Calculated properties

RhSi in P2₁/c was studied in DFT (PBE), where its average volume per atom equals 13 Å³/atom. In experiments on RhSi (P21/c), the volume is 13.04 Å³/atom (diffraction).

Within DFT (PBE), CoAl in C2/m is found to have an average volume per atom of 12 Å³/atom.

In5PAs4 in I-4 was studied in DFT (PBEsol), where its average volume per atom equals 28 Å³/atom.

Within MACE-MPA-0 (machine-learned potential), InScGaN3 in Cm is found to have an average volume per atom of 14 Å³/atom.

Within DFT (PBE), CaCo₂Ge₂ in I4/mmm is found to have an average volume per atom of 16 Å³/atom.

BaSr₂Si₆N₂O₁₂ in P-3 was studied in r2SCAN meta-GGA, where its average volume per atom equals 13 Å³/atom.

Within DFT (PBE), HfZr₅N₈ in I-4 is found to have an average volume per atom of 16 Å³/atom.

Within SevenNet-l3i5 (machine-learned potential), Ru₂CoSn in Fm-3m is found to have an average volume per atom of 15 Å³/atom.

Within DFT (PBE), La₃YAl₄O₁₂ in Im-3m is found to have an average volume per atom of 11 Å³/atom.

Within PET-OMat-S (machine-learned potential), K₄MnZnTe₄ in I222 is found to have an average volume per atom of 37 Å³/atom.

wurtzite MgSe in P63mc was studied in PET-MAD-S 1.6 (machine-learned potential), where its average volume per atom equals 26 Å³/atom.

Sn2Ge3Se2Te2S in Cm was studied in DFT (PBEsol), where its average volume per atom equals 25 Å³/atom.

HfO₂ in P2₁2₁2 was studied in MACE-MPA-0 (machine-learned potential), where its average volume per atom equals 11 Å³/atom. When HfO2 (P21/c) is measured, the volume is 11.53 Å³/atom (diffraction).

Pb2SnS3 in P21/m was studied in DFT (PBE), where its average volume per atom equals 26 Å³/atom.

Within rev-vdW-DF2, GeSb₂STe₃ in R3m is found to have an average volume per atom of 29 Å³/atom.

WP in P-6m2 was studied in MACE-MPA-0 (machine-learned potential), where its average volume per atom equals 14 Å³/atom. In the lab, WP (Pnma) shows a volume of 14.39 Å³/atom (diffraction).

HfZrSiGeO8 in P2 was studied in SevenNet-0 (machine-learned potential), where its average volume per atom equals 12 Å³/atom.

CaCo₂As₂ in I4/mmm was studied in CHGNet 0.3.0 (machine-learned potential), where its average volume per atom equals 17 Å³/atom.

Within MACE-MPA-0 (machine-learned potential), Ti₂CO₆ in C222 is found to have an average volume per atom of 15 Å³/atom.

Within DFT (PBE), In₃Sb₂As in P3m1 is found to have an average volume per atom of 34 Å³/atom.

Within DFT (PBE), MnCo2Pd in P4mm is found to have an average volume per atom of 13 Å³/atom.

Within MACE-MPA-0 (machine-learned potential), Pb2STe in R-3m is found to have an average volume per atom of 31 Å³/atom.

antiferrodistortive SrTiO₃ was studied in MACE-MPA-0+D3(BJ) (machine-learned potential), where its average volume per atom equals 12 Å³/atom. As measured, it has a volume of 11.84 Å³/atom (diffraction).

Sn in Cmcm was studied in GFN1-xTB (tight binding), where its average volume per atom equals 35 Å³/atom. As measured, Sn (I41/amd) has a volume of 27.06 Å³/atom (298 K, diffraction).